BaTa2Sb2O11 (Cm, no. 8), at the lattice parameters of SrTa2Sb2O11
functional: r²SCAN
calculated band gap: 2.71 eV

MnAu3In (P21/m, no. 11)
functional: HISS
calculated band gap: 0.00 eV

Bi4As2S3 (P-3m1)
functional: HSE06+D3
calculated band gap: 0.92 eV

In2AlBP4 (Amm2)
functional: HSE06
calculated band gap: 1.04 eV

CrPt5 (Pm), on the lattice of CrAu5
functional: HSE06
calculated band gap: 0.00 eV

Sc2GeO5 (C2/c, no. 15), +2% uniaxial strain parallel to [010]
functional: DD-r2SCANH
calculated band gap: 7.42 eV

BaTi2O5 (C2/m), +3.38% shear strain between [100] and [010]
functional: r2SCANh
remark: doubtful: the cells may differ in a second way, such as a distortion that only some of them made, so their differences needn't come from the stated change
calculated band gap: 3.29 eV
measured: BaTi2O5 (C2): optical gap = 3.4 eV (roughly, at an unstated temperature, from the optical absorption edge, on a single crystal)

Ni7PtAl4 (Pm, no. 6)
functional: HISS
calculated band gap: 0.00 eV

MgZn3S2Se2 (Fmm2)
functional: HSE06
calculated band gap: 2.94 eV

TaMo3Ni2Co2 (Fmm2, no. 42), at the lattice parameters of TaMo3Rh2Co2
functional: HSE06
calculated band gap: 0.00 eV

Hg2MgSSe2 (P-3m1, no. 164)
functional: PBEsol
calculated band gap: 0.00 eV

cyclododecasulfur (elemental sulfur), under 4.5 GPa
functional: HSEsol
calculated band gap: 2.37 eV
measured: S (Fddd) at ambient pressure: band gap = 2.6 eV (300 K)

BaOsF6 (R-3m, no. 166)
functional: SCAN+rVV10
calculated band gap: 0.76 eV

Cd2Sn2AsSb3 (C2, no. 5), (100) biaxial strain, ε = -1.5%
functional: r2SCANh
calculated band gap: 0.22 eV

C14H8S2 (P21/c, no. 14), at the lattice parameters of C14H8Se2
functional: HSE06+D3(BJ)
calculated band gap: 3.48 eV
measured: unstrained C14H8S2 (P21/c): optical gap = 3.25 eV (powder, absorption edge in diffuse reflectance)

TiTaRu2Al4 (P4mm, no. 99)
functional: AM05
calculated band gap: 0.00 eV

NaLuRhSb (F-43m, no. 216)
functional: mBEEF
calculated band gap: 0.00 eV

BaSrZrTiO6 (F-43m, no. 216), +3% uniaxial strain parallel to [001]
functional: GLLB-SC
calculated band gap: 4.61 eV

Y8Fe (P-62m, no. 189)
functional: PBEsol+DMFT
calculated band gap: 0.00 eV

ScBi3Al2O9 (C2/m, no. 12), at the lattice parameters of ScBi3Fe2O9
functional: HISS
calculated band gap: 3.12 eV

Ta2TiGe (Cmcm, no. 63)
functional: WC
calculated band gap: 0.00 eV

GeSnC (Fdd2)
functional: HISS
calculated band gap: 0.00 eV

SrPdNiGa5 (Imm2, no. 44), under +6.75% shear between [100] and [001]
functional: PBEsol+DMFT
calculated band gap: 0.00 eV

cesium silicofluoride (Fm-3m, no. 225)
functional: PBEsol
calculated band gap: 7.20 eV